First-principles data

At the rev-vdW-DF2 level, TiWAl2 (space group No. 47) shows an average DOS within approximately ±0.2 eV of the Fermi level of 0.525 states/eV per atom and a ⟨v_F⟩ of 4.162 10⁵ m/s.
At the PBE level, TiTa2Nb2Ru5 (space group No. 123) shows an average DOS within approximately ±0.2 eV of the Fermi level of 0.916 states/eV per atom.
According to PBEsol, cubic niobium(IV) carbide has an average DOS within approximately ±0.2 eV of the Fermi level of 0.360 states/eV per atom, a ⟨v_F⟩ of 8.199 10⁵ m/s, a modulus of rigidity (Hill average) of 219.5 GPa, a Hill-averaged Young's modulus of 536.3 GPa, a second-order elastic constant C11 of 719.3 GPa and a second-order elastic constant C12 of 122.0 GPa. Experimentally, it has a shear modulus of 198 GPa (room-temperature experiment of Brown et al. 1966), a Young's modulus of 580 GPa, a C11 of 620 GPa (rock salt, single crystal) and a C12 of 200 GPa (rock salt, single crystal).
According to r2SCAN, Ag2CuSn (space group No. 187) (external pressure of 8 GPa) has an average DOS within approximately ±0.2 eV of the Fermi level of 0.305 states/eV per atom.
According to PBEsol, WMoN2 (space group No. 26) ((010)-plane biaxial strain: -2.4%, cell clamped out of plane) has an average DOS within approximately ±0.2 eV of the Fermi level of 0.391 states/eV per atom and a mean in-plane stress (negative in compression) of -26.03 GPa.
According to PBE+D3(BJ), hexagonal gallium monotelluride (space group No. 194) has an average DOS within approximately ±0.2 eV of the Fermi level of 0.018 states/eV per atom, a modulus of rigidity (Hill average) of 17.43 GPa, a Hill-averaged Young's modulus of 43.10 GPa, a second-order elastic constant C11 of 72.96 GPa, a second-order elastic constant C12 of 19.78 GPa and a second-order elastic constant C13 of 10.21 GPa.
According to PBE, TiCuSn (space group No. 186) (remark: doubtful) has an average DOS within approximately ±0.2 eV of the Fermi level of 0.507 states/eV per atom.
At the r2SCAN level, HfVO4 (space group R-3m) shows an average DOS within approximately ±0.2 eV of the Fermi level of 0.476 states/eV per atom, a degree of spin polarisation around E_F of 100 % and a largest atomic spin magnetic moment of 1.143 μ_B.
According to WC, AuNi3 (space group R-3m) (on the lattice of AuCu3) has an average DOS within approximately ±0.2 eV of the Fermi level of 1.530 states/eV per atom, a ⟨v_F⟩ of 2.272 10⁵ m/s, a degree of spin polarisation around E_F of -75.18 % and a largest atomic spin magnetic moment of 0.714 μ_B.
At the PBEsol level, Sr2NbTiO6 (space group No. 123) (external pressure of 2 GPa) shows an average DOS within approximately ±0.2 eV of the Fermi level of 0.186 states/eV per atom.
According to PBE, In2Al2O3S3 (space group No. 146) (external pressure of 15 GPa) has an average DOS within approximately ±0.2 eV of the Fermi level of 0.169 states/eV per atom.
According to PBEsol, Ga2NP (space group No. 123) has an average DOS within approximately ±0.2 eV of the Fermi level of 0.392 states/eV per atom and a ⟨v_F⟩ of 5.723 10⁵ m/s.
According to PBEsol, iridium(IV) oxide (IrO2) (space group No. 136) (ε_[001] = -2%, uniaxial) has an average DOS within approximately ±0.2 eV of the Fermi level of 0.470 states/eV per atom, a strain energy of 6.642 meV atom⁻¹ and a uniaxial stress σ (positive in tension) of -9.886 GPa.
According to PBE, RuCu (space group No. 156) has an average DOS within approximately ±0.2 eV of the Fermi level of 1.072 states/eV per atom.
According to AM05, ZrVC2 (space group P4/mmm) has an average DOS within approximately ±0.2 eV of the Fermi level of 0.464 states/eV per atom and a ⟨v_F⟩ of 4.154 10⁵ m/s.
According to LDA, LiLu2Pt (space group No. 225) (ε = +1.6% along [001], all other strain components zero) has an average DOS within approximately ±0.2 eV of the Fermi level of 0.716 states/eV per atom and a ⟨v_F⟩ of 3.148 10⁵ m/s.
According to revPBE+D3, Cu2NF (space group No. 115) (external pressure of 15 GPa) has an average DOS within approximately ±0.2 eV of the Fermi level of 0.298 states/eV per atom and a ⟨v_F⟩ of 3.545 10⁵ m/s.
At the r2SCAN level, SnCdTe2 (space group No. 166) shows an average DOS within approximately ±0.2 eV of the Fermi level of 0.215 states/eV per atom and a ⟨v_F⟩ of 6.028 10⁵ m/s.
According to PBE, NiRhCo2 (space group No. 156) (lattice parameters set to RuRhCo2 values) has an average DOS within approximately ±0.2 eV of the Fermi level of 1.114 states/eV per atom, a ⟨v_F⟩ of 2.866 10⁵ m/s, a degree of spin polarisation around E_F of -46.43 % and a largest atomic spin magnetic moment of 1.812 μ_B.
At the vdW-DF-C09 level, ZrTiBr3Cl3 (space group No. 157) (+1% biaxial strain parallel to (0001)) shows an average DOS within approximately ±0.2 eV of the Fermi level of 0.496 states/eV per atom, a degree of spin polarisation around E_F of 77.79 %, a largest atomic spin magnetic moment of 0.341 μ_B, a strain energy of 0.770 meV atom⁻¹ and a mean in-plane stress (negative in compression) of 0.455 GPa.
According to PBE+D3, SbAlP2 (space group No. 160) has an average DOS within approximately ±0.2 eV of the Fermi level of 0.146 states/eV per atom.
According to PBEsol, In2NAs (space group P3m1) has an average DOS within approximately ±0.2 eV of the Fermi level of 0.199 states/eV per atom and a ⟨v_F⟩ of 3.556 10⁵ m/s.
According to PBEsol, CoNi3Al4 (space group R-3m) (+3% biaxial strain in the (0001) plane) has an average DOS within approximately ±0.2 eV of the Fermi level of 0.524 states/eV per atom, a strain energy of 23.89 meV atom⁻¹ and a mean in-plane stress (negative in compression) of 10.56 GPa.
According to LDA (VWN), a two-dimensional (2D) nanosheet of Au2Te2Se (remark: doubtful) has an average DOS within approximately ±0.2 eV of the Fermi level of 0.533 states/eV per atom.